First-principles data

According to PBEsol, TaCu2 (Fd-3m) has a formation energy of 0.14 eV/atom.

According to LDA, NbCl5 (P63/mmc) has an electron effective mass of 2.22 m_e.

At the MACE-MPA-0 (machine-learned potential) level, tetragonal SrCoMgGa2 (P4/mmm, tetragonal) (remark: without LO-TO splitting) shows a highest zone-center phonon of 352 cm-1.

At the HSE06 level, orthorhombic Sr2AuIn (Amm2, orthorhombic) shows a theoretical band gap of 0.00 eV.

At the EAM (force field) level, orthorhombic Co5Cu2 (Immm, orthorhombic) shows a shear modulus (Hill average) of 62.14 GPa, a Young's modulus (Hill average) of 165.4 GPa, a Poisson's ratio (Hill average) of 0.331, a longitudinal speed of sound in a polycrystal of 5.276 km/s, a transverse speed of sound in a polycrystal of 2.651 km/s and an elastic Debye temperature of 394.3 K.

According to PET-MAD-S 1.6+D3(BJ) (machine-learned potential), triclinic C14H10N4O4 (P-1, triclinic) (-2.4% uniaxial deformation along [100]) has a volume of 10.2 Å³/atom. Measurements on unstrained C14H10N4O4 (P-1) find a volume of 10.53 Å³/atom (298 K, diffraction).

According to PBEsol, monoclinic Ni8Sb2P (C2/m, monoclinic) (remark: doubtful: it relaxed to a cell whose proportions differ from the given one's by over 8%) has a lowest optical phonon at the zone centre (negative if imaginary) of 74.24 cm⁻¹.

According to AM05, Mg2HfSbO6 (R3) (remark: doubtful: the average over energy may be far from the value at the Fermi level itself, and can even change the other way) has a density of states within about 0.2 eV of the Fermi level of 0.419 states/eV per atom.

At the M08-HX level, orthorhombic Cu2ZnSnS4 (Pmn21, orthorhombic) (pressurized to 4 GPa) shows a theoretical band gap of 4.40 eV.

According to PBEsol, orthorhombic CdSnZn2Te4 (Aem2, orthorhombic) has a density of 5.460 g/cm³, a mean distance to the nearest neighbour of 2.708 Å, a lattice constant a of 9.321 Å, a lattice constant b of 9.077 Å and a lattice constant c of 12.54 Å.

According to vdW-DF-C09, orthorhombic ordered ZrS0.5Se1.5 (Pmm2, orthorhombic) (remark: doubtful: it includes the strain energy of another functional's geometry) has a formation energy of -1.37 eV/atom.

At the PET-OMat-S (machine-learned potential) level, FeSi-type RuGe (+1.5% uniaxial deformation along [001]) shows an energy relative to the unstrained cell of 1.297 meV/atom and a uniaxial stress, positive in tension of 1.815 GPa.